{"formula": "ZrSSe", "case": "sheet", "xc": "r2SCAN", "remark": "without LO-TO splitting", "highest-frequency Γ mode without LO–TO splitting [1/cm]": 323}
{"formula": "CsCl (caesium chloride)", "sg": "Pm-3m", "case": "-1.5% biaxial strain in the (110) plane", "xc": "MS2", "remark": "without LO-TO splitting", "highest-frequency Γ mode without LO–TO splitting [1/cm]": 105, "experiment": "CsCl (Pm-3m): highest zone-centre phonon = 101 cm⁻¹ (film, far-infrared transmission)"}